| Crystal | Space group | System | lab value | Functional | Remark | Result |
|---|---|---|---|---|---|---|
| orthorhombic MgAl₂ | Cmcm, orthorhombic | - | - | DFT (r2SCAN) | - | D(E) averaged from about 0.2 eV below to about 0.2 eV above E_F 0.388 states/eV per atom |
| cubic MoNiSi | F-43m, cubic | - | - | DFT-PBE | - | mean atomic volume 14.6 Å³ per atom |
| B2 ScAg | Pm-3m, cubic | (110) face, film 9.6 angstroms in thickness | - | DFT-PBEsol | - | E_surf 1.29 J/m^2 |
| vanadium dioxide(R) | - | (100) face, film 6.8 angstroms in thickness | - | DFT-PBEsol | - | D(E) averaged from about 0.2 eV below to about 0.2 eV above E_F 0.421 states/eV per atom; spin polarization P close to the Fermi level 81.44 %; largest local magnetic moment (spin contribution) 1.418 μB |
| 1T-titanium diselenide | P-3m1, trigonal | atomically thin sheet, 2L | - | r2SCAN+D3(BJ) | - | electron work function 5.44 eV |
| tetragonal NaPb | P4/mmm, tetragonal | - | NaPb (I41/acd): volume = 31.04 Å³/atom (diffraction) | MACE-MPA-0 (machine-learned potential) | - | mean atomic volume 29.2 Å³ per atom |
| 1T-PtSSe | - | atomically thin sheet, 1 monolayer | - | DFT (r2SCAN) | doubtful: it includes the strain energy of another functional's geometry | ΔH_f -0.43 eV/atom |
| monoclinic TiCoNiSi₆ | Cm, monoclinic | Mn replacing Ni, 1 out of 4 | - | DFT (LDA) | - | lattice parameter along the a axis 5.095 angstrom; unit-cell parameter b 5.097 angstrom; c-axis length 9.786 angstrom; ⟨d_NN⟩ (dopant site, 8-fold coordination) 2.299 angstrom; relative change in volume per atom 0.323 % |
| trigonal ordered Mg₀.₂₅Zn₀.₇₅O | P3m1, trigonal | (11-20) face, film 4.9 angstroms in thickness | - | DFT-PBEsol | - | EA 3.97 eV |
| monoclinic HfSn₃O₈ | C2/m, monoclinic | S replacing O (site 3 of 3), 1 out of 16 | - | SevenNet-0+D3(BJ) (machine-learned potential) | - | substitution energy E_sub 4.03 eV |
| R8 Ge | R-3 | (10-10) surface, 9.3 Å film, hydrogen-capped | - | DFT-PBEsol | - | slab thickness between the outermost non-H nuclei 9.617 angstrom; d_min (non-H atoms only) 2.430 angstrom |
| rhombohedral Pb₄SnSe₄Te | R3m, rhombohedral | (11-20) face, film 4.3 angstroms in thickness | - | DFT-PBEsol | - | average nearest-neighbour interatomic distance 2.808 angstrom; film thickness t from the outermost nuclear positions 2.332 angstrom; closest atom–atom distance 2.714 angstrom |
| WMoS2Se2 | P-6m2 | Nb substituting for Mo, 1 in 4 | - | PBE+D3(BJ) | - | substitution energy E_sub -0.85 eV |
| trigonal In₂GaAs₃ | P3m1, trigonal | (11-20) face, film 8.4 angstroms in thickness | - | DFT (LDA) | - | EA 4.27 eV |
| orthorhombic calcium chloride | Pnnm, orthorhombic | (001) face, film 4.1 angstroms in thickness | - | DFT-PBEsol | - | IP 7.97 eV |
| collapsed tetragonal Ca122 | - | (101) face, film 3.7 angstroms in thickness | - | DFT-PBEsol | doubtful | average nearest-neighbour interatomic distance 2.372 angstrom; film thickness t from the outermost nuclear positions 3.398 angstrom; closest atom–atom distance 2.249 angstrom |